Formula, Space group, Case, Method, Result, experiment
orthorhombic SiGe, Pmma, "uniaxial ε_[001] = -2.4%, ε_⊥ = 0", DFT-PBE, "energy relative to the unstrained cell 5.210 meV/atom; uniaxial stress, positive in tension -3.155 GPa", -
tetragonal PbTi2SiO6, P4/mmm, -, DFT-PBE, formation energy -2.0 eV per atom, -
monoclinic WReS4, P2_1/m, under an applied pressure of 3 GPa, rev-vdW-DF2, volume 17 Å³ per atom, -
rhombohedral BiAlO3, R3m, (0001) in-plane biaxial strain of +0.5%, revPBE, hole mass (harmonic mean over directions) 1.409 m_e, -
delta′-Ti2N, -, (100) in-plane biaxial strain of -1.5%, DFT-PBE, "density of states within about 0.2 eV of the Fermi level 0.444 states/eV per atom; energy relative to the unstrained cell 6.672 meV/atom; mean in-plane stress, positive in tension -5.587 GPa", -
orthorhombic Pb2LaNbO6, Pmm2, -, DFT-r2SCAN, lattice constant a 3.981 Å; lattice constant b 8.000 Å; lattice constant c 5.481 Å; density 7.061 g/cm³; mean distance to the nearest neighbour 2.083 Å, -
β-BiI, C2/m, -, DFT (LDA), volume 38 Å³ per atom, volume = 39.78 Å³/atom (diffraction)
orthorhombic Tb3Co2Si3, Cmcm, -, DFT-PBE, lattice constant a 4.096 Å; lattice constant b 10.51 Å; lattice constant c 13.65 Å, -
tetragonal BaZn2B2, I4/mmm, -, PET-OMat-S (machine-learned potential), shear modulus (Hill average) 39.45 GPa; Young's modulus (Hill average) 96.27 GPa; elastic constant C11 167.3 GPa; elastic constant C12 -6.71 GPa; elastic constant C13 34.24 GPa; elastic constant C33 73.83 GPa, -
antiperovskite La3InN, -, (001) in-plane biaxial strain of -1.2%, MS2, calculated band gap 0.0 eV, -
monoclinic SnCO4, C2, -, DFT-PBE, density 3.084 g/cm³; mean distance to the nearest neighbour 1.560 Å; lattice constant a 10.67 Å; lattice constant b 6.146 Å; lattice constant c 6.394 Å; β of the conventional cell 90.85 °, -
orthorhombic CdHgBe3Se5, Imm2, "uniaxial ε_[100] = +2.4%, ε_⊥ = 0", DFT-PBE, mean electron effective mass 0.13 electron masses, -